Simulation summary

Task: estimate the r²SCAN+D3(BJ) result for monoclinic SnW3Se3Te5 (No. 6).
Answer: density 8.556 g/cm^3, mean nearest-neighbour (NN) spacing 2.683 Å, lattice constant a 6.140 Å, length of lattice vector b 3.456 Å, c-axis length 14.14 Å and ∠(a, c) of the conventional cell 91.88 °

Q: What does rev-vdW-DF2 give for rhombohedral GeMnO3 (No. 148)?
A: The density is 4.450 g/cm^3, the mean nearest-neighbour (NN) spacing is 1.908 Å, the lattice constant a is 4.854 Å, the c-axis length is 19.26 Å and the avg. NN distance at the Mn site (6 neighbors) is 1.896 Å.
Experiment gives GeMnO3 (orthopyroxene, Pbca) a density of 4.777 g/cm³ (calculated from lattice constants, X-ray diffraction).

Q: What does DFT-PBE give for orthorhombic TiO2 (No. 62)?
A: The density is 2.599 g/cm^3, the mean nearest-neighbour (NN) spacing is 1.841 Å, the lattice constant a is 5.979 Å, the length of lattice vector b is 3.771 Å, the c-axis length is 9.052 Å and the minimum distance from Ti to any other atom is 1.784 Å.
Experiment gives TiO2 (phase not stated) a density of 4.23 g/cm³ (fully dense).

Q: What does DFT-PBE give for rhombohedral In4BAsSb4 (No. 160)?
A: The density is 5.451 g/cm^3, the mean nearest-neighbour (NN) spacing is 2.645 Å, the lattice constant a is 4.446 Å, the c-axis length is 55.09 Å and the avg. NN distance at the B site (4 neighbors) is 2.557 Å.

Task: estimate the DFT-r2SCAN result for Na2PtC2 (P-3m1).
Answer: density 4.870 g/cm^3, mean nearest-neighbour (NN) spacing 1.957 Å, lattice constant a 4.487 Å, c-axis length 5.184 Å and avg. NN distance at the Na site (3 neighbors) 2.648 Å
In experiments on it, a = 4.503, c = 5.205 Å (powder).

Task: estimate the DFT-PBEsol result for Cs2AgSbCl6 double perovskite (Fm-3m) (+1.5% biaxial strain in the (001) plane).
Answer: density 3.919 g/cm^3, mean nearest-neighbour (NN) spacing 2.847 Å, shortest Cl nearest-neighbour distance 2.582 Å, longest center-to-vertex distance in the Cl coordination polyhedron 2.710 Å and lattice strain perpendicular to the (001) planes -1.238 %

Q: What does rev-vdW-DF2 give for GeSnC2 (P-6m2)?
A: The density is 5.111 g/cm^3, the mean nearest-neighbour (NN) spacing is 1.989 Å, the lattice constant a is 3.445 Å and the avg. NN distance at the Sn site (3 neighbors) is 1.989 Å.

Task: estimate the PBE+D3(BJ) result for hexagonal ReSSe (No. 186).
Answer: density 9.207 g/cm^3, mean nearest-neighbour (NN) spacing 2.434 Å, lattice constant a 3.135 Å, c-axis length 12.60 Å and avg. NN distance at the Re site (6 neighbors) 2.470 Å

Task: estimate the DFT-PBEsol result for zinc-blende AlP (No. 216).
Answer: density 2.355 g/cm^3, mean nearest-neighbour (NN) spacing 2.367 Å, lattice constant a 5.467 Å and avg. NN distance at the P site (4 neighbors) 2.367 Å
When AlP (F-43m) is measured, the density is 2.4 g/cm³ (cubic, 300 K) and a = 5.46 Å (300 K).

Q: What does PBE+D3(BJ) give for rhombohedral BiSb3Te6 (No. 166)?
A: The density is 6.961 g/cm^3, the mean nearest-neighbour (NN) spacing is 3.044 Å, the lattice constant a is 8.605 Å and the c-axis length is 29.91 Å.

Task: estimate the DFT-PBE result for AlGaMgSe4 (R3m).
Answer: density 4.199 g/cm^3, mean nearest-neighbour (NN) spacing 2.502 Å, lattice constant a 3.936 Å, c-axis length 38.63 Å and average first-shell bond length around the Se site 2.646 Å

Q: What does DFT-PBEsol give for monoclinic TlGeBrI2 (No. 8)?
A: The density is 5.221 g/cm^3, the mean nearest-neighbour (NN) spacing is 2.762 Å, the lattice constant a is 8.701 Å, the length of lattice vector b is 8.131 Å, the c-axis length is 5.500 Å and the ∠(a, c) of the conventional cell is 93.35 °.

Q: What does DFT-PBE give for orthorhombic NbHfN2 (No. 40)?
A: The density is 11.05 g/cm^3, the mean nearest-neighbour (NN) spacing is 2.235 Å, the lattice constant a is 5.511 Å, the length of lattice vector b is 10.63 Å and the c-axis length is 6.143 Å.

Task: estimate the DFT-PBE result for monoclinic HfSi2O6 (No. 5).
Answer: density 3.766 g/cm^3, mean nearest-neighbour (NN) spacing 1.666 Å, lattice constant a 9.902 Å, length of lattice vector b 5.012 Å, c-axis length 5.879 Å and ∠(a, c) of the conventional cell 91.83 °

Q: What does DFT-PBE give for trigonal Zn2HgMgO4 (No. 156)?
A: The density is 6.391 g/cm^3, the mean nearest-neighbour (NN) spacing is 2.021 Å, the lattice constant a is 3.346 Å, the c-axis length is 11.25 Å and the avg. NN distance at the Hg site (4 neighbors) is 2.274 Å.

Task: estimate the PBE+D3(BJ) result for VReS4 (P-6m2).
Answer: density 6.252 g/cm^3, mean nearest-neighbour (NN) spacing 2.362 Å, lattice constant a 3.132 Å, c-axis length 11.42 Å and avg. NN distance at the V site (6 neighbors) 2.330 Å